First-principles data

## L10 CuNi, under uniaxial strain of +3% in the [100] direction
PBEsol results
wavenumber of the lowest-lying optical phonon at the Brillouin zone centre (negative if imaginary): 206.8 cm^-1

## SnPbSeTe (R3m, rhombohedral), under uniaxial strain of -1.2% in the [0001] direction
LDA results
remark: doubtful: the gap is so narrow that the bands may be crossed or inverted
theoretical band gap: 0.13 eV

## GeSb2S4 (R-3m, rhombohedral), -1% biaxial strain parallel to (0001)
LDA results
mean density of states in a window of roughly ±0.2 eV centred on EF: 0.361 states/eV per atom
E_strain: 1.727 meV/atom
avg. in-plane stress (+ = tension): -1.382 GPa

## vacancy-ordered double perovskite cesium hexachlorotungstate(IV)
PET-OMat-S (machine-learned potential) results
polycrystalline P-wave velocity: 2.095 km/s
shear sound speed (polycrystalline): 1.168 km/s
Debye temperature from elastic constants: 120.6 K

## Au2AgSn (Amm2, orthorhombic)
PBEsol results
atomic volume: 18.3 A^3/atom

## MgCo2Mn2O8 (Imm2)
PBE+U results
highest spin magnetic moment among all atomic sites: 3.200 Bohr magnetons

## NbV2Si6 (C222, orthorhombic)
RPBE results
remark: doubtful: it includes the strain energy of another functional's geometry
formation enthalpy: -0.45 eV atom⁻¹

## HfPtS4 (P2/m)
HSE06 results
theoretical Eg^dir: 1.838 eV

## rutile titanium dioxide (P4_2/mnm, tetragonal), uniaxial strain ∥ [110]: +4.5%, transverse dimensions constant
MACE-MPA-0 (machine-learned potential) results
E_strain: 24.32 meV/atom
uniaxial stress (tension positive): 14.95 GPa

## demicheleite-(I) (bismuth sulfoiodide) (Pnma, orthorhombic), under uniaxial strain of -4.5% in the [100] direction
r2SCAN+D3(BJ) results
atomic volume: 30.5 A^3/atom
experiment: unstrained BiSI (Pnma): volume = 29.62 Å³/atom (diffraction)

## Bi3SbS3Te3 (R3m, rhombohedral), under uniaxial strain of -1% in the [1-100] direction
LDA results
electron band mass: 0.19 m₀

## ordered YSc0.5In0.5N2 (Pmmm, orthorhombic)
PBE results
reciprocal of the direction-averaged inverse hole effective mass: 0.337 m₀
shear modulus (VRH average): 110.8 GPa
VRH-averaged elastic modulus E: 270.8 GPa
Hill-averaged Poisson ratio: 0.222
polycrystalline P-wave velocity: 7.189 km/s

## PbCaTi2O6 (P4/mmm, tetragonal), at p = 4.5 GPa
SevenNet-0 (machine-learned potential) results
atomic volume: 11.8 A^3/atom

## TiWCo4 (F-43m, cubic)
PET-OMat-S (machine-learned potential) results
atomic volume: 12.1 A^3/atom

## HfPdSi2 (Pmc2_1, orthorhombic)
PET-OMat-S (machine-learned potential) results
formation enthalpy: -0.48 eV atom⁻¹

## LaScAl2O6 (Fm-3m, cubic)
GW (G0W0@PBE) results
theoretical Eg^dir: 3.319 eV

## Pt3SSe5 (P3m1, trigonal), +3% biaxial strain parallel to (0001)
PBE+D3(BJ) results
lattice strain perpendicular to the (0001) planes: -3.918 %

## RuCoNiSi6 (Imm2, orthorhombic), at p = 4 GPa
PBEsol results
a: 3.756 angstrom
unit-cell edge length b: 5.527 angstrom
c-axis lattice parameter: 11.42 angstrom
mass density: 5.427 g cm⁻³
mean NN distance: 2.308 angstrom
distance from nickel to the closest atom in its first coordination shell: 2.314 angstrom

## tin disulfide (Fd-3m, cubic)
LDA results
remark: doubtful: it includes the strain energy of another functional's geometry
energy per atom referenced to the P63mc structure: 5.74 meV/atom

## NiAg3In8 (C2, monoclinic), under uniaxial strain of +0.5% in the [001] direction
PBEsol results
theoretical band gap: 0.00 eV

## L12 CuAu3
PET-OMat-S (machine-learned potential) results
bulk modulus B: 138 GPa

## Ni (Fm-3m), -0.75% uniaxial strain along [110]
PBE results
atomic volume: 10.8 A^3/atom
experiment: unstrained Ni (Fm-3m): volume = 10.94 Å³/atom (diffraction)

## zinc-blende gallium arsenide (F-43m, cubic), under uniaxial strain of -1.5% in the [111] direction
PET-OMAD-S (machine-learned potential) results
wavenumber of the lowest-lying optical phonon at the Brillouin zone centre (negative if imaginary): 257.1 cm^-1

## NbSiC2 (P63mc)
rSCAN results
remark: doubtful: it includes the strain energy of another functional's geometry
formation enthalpy: 0.03 eV atom⁻¹